Q: What does HSE give for GaIn₅N₆ (P3m1)?
A: The computed direct gap E_g,dir is 0.888 eV.

Q: What does GGA-PBE give for a sheet of HfVS₄ (in-plane uniaxial ε = +1.6%, ⊥ shortest lattice translation)?
A: The computed energy gap is 0.00 eV.

Q: What does GGA-PBE give for NiTaC₂ (Pnma)?
A: The V/N is 9.7 A^3/atom.

Task: estimate the GGA-PBEsol result for orthorhombic tridymite (SiO₂) (C222₁) (under biaxial strain of +1% in the (001) plane) (remark: doubtful).
Answer: reciprocal of the direction-averaged inverse hole effective mass 2.381 m_e

Task: estimate the GGA-PBE result for LaAlO₃ (I4/mcm).
Answer: V/N 11.2 A^3/atom
Experiment gives LaAlO3 (Pm-3m) a volume of 11.11 Å³/atom (diffraction).

Q: What does GGA-PBEsol give for Cs2TeI6 (Fm-3m) (+2% uniaxial strain along [111])?
A: The energy relative to the unstrained structure is 0.933 meV/atom and the uniaxial stress (tension positive) is 0.345 GPa.

Q: What does PET-OMat-S (machine-learned potential) give for CrFeNi₂P₂ (P6̄2m) (under biaxial strain of +1.5% in the (0001) plane)?
A: The V/N is 11.4 A^3/atom.

Q: What does GGA-PBE give for PbGe₃O₈ (Immm) (remark: doubtful: it includes the strain energy of another functional's geometry)?
A: The E_f is -1.25 eV atom⁻¹.

Q: What does vdW-DF give for YScIn₂N₄ (Fmmm) (+3% [010] uniaxial strain)?
A: The reciprocal of the direction-averaged inverse hole effective mass is 0.506 m_e, the energy relative to the unstrained structure is 5.966 meV/atom and the uniaxial stress (tension positive) is 4.484 GPa.

Q: What does CHGNet 0.3.0 (machine-learned potential) give for Ge₂TeSe (R3m) (under biaxial strain of -1% in the (0001) plane)?
A: The energy relative to the unstrained structure is 0.471 meV/atom and the average in-plane stress (tensile positive) is -0.265 GPa.

Task: estimate the WC result for Sr₂ScNbO₆ (Amm2) (under biaxial strain of -3% in the (010) plane).
Answer: V/N 12.8 A^3/atom

Task: estimate the GGA-PBE result for Ga₃AlAs₂Bi₂ (Pm) (under biaxial strain of +1% in the (001) plane).
Answer: a-axis length 7.526 Å, lattice parameter b 4.344 Å, unit-cell edge length c 7.479 Å, crystallographic density D_x 5.797 g/cm^3, mean nearest-neighbour distance 2.583 Å and shortest Al–X distance (X in the first shell) 2.592 Å

Q: What does r²SCAN give for MnB₂ (P6/mmm) (remark: not the ground state)?
A: The DOS within ~0.2 eV of E_F is 0.401 states/eV per atom, the Fermi-surface average of v_F is 3.400 10⁵ m/s, the spin polarization near the Fermi level is 51.60 % and the maximum atom-resolved spin moment is 2.983 Bohr magnetons.
Measurements on it find an ordered moment of 2.6 μB (powder, for Mn, neutron diffraction).

Q: What does GGA-PBE give for Mg2ZrTiS6 (R3) (-1% uniaxial strain along [11-20])?
A: The lowest ω_opt(Γ) (< 0 if imaginary) is 90.14 1/cm.

Q: What does HSE06@PBE give for SnGeSi2O8 (Cmm2) (-2% biaxial strain in the (001) plane)?
A: The computed energy gap is 4.72 eV.

Q: What does LDA give for cubic perovskite KNbO₃?
A: The lowest ω_opt(Γ) (< 0 if imaginary) is -110.5 1/cm.

Q: What does r²SCAN give for Ti₂CN (P4/mmm)?
A: The computed energy gap is 0.00 eV.

Task: estimate the GGA-PBE result for InGaO3 (Cm) (+2% uniaxial strain along [010], other dimensions held).
Answer: average electron effective mass 0.17 m_e

Q: What does PET-OMat-S+D3(BJ) (machine-learned potential) give for Ga₄Te₂SeS (P3m1)?
A: The V/N is 26.4 A^3/atom.

Task: estimate the r²SCAN result for Ti₃MoCN (Imm2) (-1.5% [010] uniaxial strain).
Answer: DOS within ~0.2 eV of E_F 0.487 states/eV per atom, energy relative to the unstrained structure 3.402 meV/atom and uniaxial stress (tension positive) -5.060 GPa

Q: What does HSE06@PBE give for theta-Al₂O₃ (under biaxial strain of -2% in the (001) plane)?
A: The computed energy gap is 6.70 eV.
Measurements on unstrained Al2O3 (θ, C2/m) find a band gap of 7.4 eV.

Q: What does GGA-PBE give for CaFe₄Sb₁₂ (Im3̄)?
A: The maximum atom-resolved spin moment is 0.602 Bohr magnetons.

Task: estimate the GGA-PBE result for Sc₃InN₄ (Pmmm).
Answer: crystallographic density D_x 5.322 g/cm^3 and mean nearest-neighbour distance 2.261 Å

Task: estimate the PET-OMat-S (machine-learned potential) result for chalcopyrite ZnSnP2 (I-42d).
Answer: E_f -0.21 eV atom⁻¹
When ZnSnP2 (I-42d) is measured, the formation enthalpy is -86.6 kJ/mol, or -0.224 eV/atom.